compound & symmetry & system & theory & V/N [Å³/atom] & experimental value \\
\hline
Co$_{15}$Ti$_2$Y$_2$ & R$\bar{3}$m, rhombohedral & - & r2SCAN meta-GGA & 13 & - \\
Cs$_3$STe$_2$ & P31m, trigonal & - & r2SCAN+rVV10 & 47 & - \\
Cd$_7$PtSb$_{16}$ & I222, orthorhombic & - & r2SCAN+rVV10 & 31 & - \\
Au$_3$LaSr$_2$ & Cmmm, orthorhombic & - & r2SCAN meta-GGA & 27 & - \\
Pr2C2Te & C2/c & - & HSE06 hybrid DFT & 23 & - \\
CeAuSb2 & P4/nmm & - & r2SCAN+rVV10 & 25 & - \\
MgPdSn & F$\bar{4}$3m, cubic & - & r2SCAN meta-GGA & 21 & - \\
BaTaO2N & P4/mmm & - & r2SCAN meta-GGA & 14 & - \\
BeHg$_3$S$_4$ & I$\bar{4}$2m, tetragonal & - & r2SCAN meta-GGA & 22 & - \\
MgSTeZn & P3m1, trigonal & - & r2SCAN+rVV10 & 25 & - \\
h-BN & - & - & r2SCAN+rVV10 & 9 & volume 9.04 Å³/atom (diffraction) \\
Ge$_2$NiZr & Pbam, orthorhombic & - & r2SCAN meta-GGA & 16 & - \\
Ag3NiO6 & P2/m & - & r2SCAN meta-GGA & 11 & - \\
ZrMoO4 & P2/c & - & r2SCAN+U & 12 & - \\
half-Heusler LiMgSb & - & - & r2SCAN+rVV10 & 24 & - \\
Au$_3$Ga$_2$Rb & Pnma, orthorhombic & - & r2SCAN meta-GGA & 22 & volume 21.82 Å³/atom (293 K, diffraction) \\
AgBiO$_8$W$_2$ & C2/m, monoclinic & - & HSE06 hybrid DFT & 14 & - \\
Co$_3$Li$_2$NbO$_8$ & P6$_3$mc, hexagonal & - & r2SCAN+rVV10 & 9 & - \\
CN$_3$Sc$_8$ & R$\bar{3}$m, rhombohedral & - & r2SCAN+rVV10 & 16 & - \\
B$_6$Bi$_4$O$_{15}$ & C2/c, monoclinic & - & r2SCAN+rVV10 & 10 & - \\
1T-ZrTe2 & P-3m1 & - & r2SCAN meta-GGA & 33 & - \\
HfMo$_4$Zr & F$\bar{4}$3m, cubic & - & r2SCAN meta-GGA & 18 & - \\
Cd$_8$OS$_7$Se$_8$Zn$_8$ & P1, triclinic & NM calculation & r2SCAN meta-GGA & 23 & - \\
CaSnSr & Pnma, orthorhombic & - & r2SCAN+rVV10 & 35 & volume 35.12 Å³/atom (diffraction) \\